TlInSi2Se6 (P1) by r2SCAN+rVV10 -> E_form -0.59 eV/atom
CsPaS3 (#221) by mBJ -> theoretical mBJ band gap indirectness (E_dir − Eg) 0.00 eV
Ga2La2O7Sr (#139) by r2SCAN -> ε∞ (r2SCAN) 4.30
Al2CrGaO6 (#8) by r2SCAN+U -> V/N 9.9 Å³ per atom
Pd3SeS3Cl2 (Cm) by r2SCAN+rVV10 -> volumetric mass density 5.08 g/cc, E_compound − E_competing phases 24 meV atom⁻¹, cohesion energy 3.55 eV/atom
Li2MnO4Si (#4) by HSE06 -> Eg^HSE06 4.72 eV
Au2HgSe2 (#15) by HSE06 -> theoretical bandgap 3.25 eV
Rb3Au3Sb2 (R-3m) by r2SCAN+rVV10 -> volumetric mass density 7.02 g/cc, E_compound − E_competing phases -35 meV atom⁻¹, cohesion energy 2.95 eV/atom
orthorhombic-II HfO2 by r2SCAN -> V/N 9.9 Å³ per atom [measured: HfO2 (P21/c): volume 11.53 Å³/atom (diffraction)]
C3MgYb (#12) by r2SCAN -> V/N 13.5 Å³ per atom
Ba2Bi3GaRb2 (#6) by r2SCAN -> magnetic moment per atom 0.00 μB/atom
Cs2FeO5P (#9) by r2SCAN+U -> volumetric mass density 4.13 g/cc, E_compound − E_competing phases 0 meV atom⁻¹
K2Ba3S6 (Pmm2) by r2SCAN+rVV10 -> V/N 30.5 Å³ per atom
Co2GdNi3 (#191) by r2SCAN -> V/N 13.5 Å³ per atom
CuPS (#62) by r2SCAN -> E_form -0.30 eV/atom
IrSbY (#62) by r2SCAN -> bulk modulus B0 136 GPa
cubic Laves phase NpOs2 by PBEsol -> Hubbard-I promotion energy of an f electron into empty conduction states 4.1 eV
Mg2N3Ta (#12) by HSE06 -> theoretical minimum direct band gap 2.57 eV, volumetric mass density 7.26 g/cc, E_compound − E_competing phases -193 meV atom⁻¹
Li2PtIrTe4 (P-3m1) by r2SCAN -> volumetric mass density 8.32 g/cc, E_compound − E_competing phases 120 meV atom⁻¹, cohesion energy 3.69 eV/atom, density of states at the Fermi level 0.49 per eV per atom
LiCuS (F-43m) by r2SCAN, harmonic -> frequency of the lowest-lying optic mode at the Brillouin-zone centre (r²SCAN, imaginary taken as negative) 153 cm^-1, max. phonon frequency at q = 0 (r2SCAN, without NAC) 381 cm^-1, lowest cell-doubling phonon frequency (r2SCAN, negative if imaginary) 82 cm^-1, frequency of the leading phonon instability in r²SCAN (negative, 0 if no mode is unstable) 0 cm^-1, ω_max (r2SCAN) 437 cm^-1, ⟨ωph⟩ (r2SCAN) 235 cm^-1
Ni3SiO5 (P-31m) by r2SCAN+U -> theoretical minimum direct band gap 3.76 eV
perovskite O3TiY (#62) by PBE -> largest site-resolved magnetic moment 0.63 μB, magnetization 0.20 T, Fermi-level spin polarization magnitude 100 %, min(E_non-FM) − EFM 6 meV per magnetic atom [measured: ordered moment 0.753 μB (for Ti, 2 K, neutron powder diffraction), saturation moment per atom 0.168 μB (orthorhombic GdFeO3-type perovskite, single crystal, 5 K, SQUID magnetometry)]
BrRb3Se (#166) by r2SCAN -> E_form -1.50 eV/atom
BaFNaS (#129) by r2SCAN -> theoretical minimum direct band gap 3.91 eV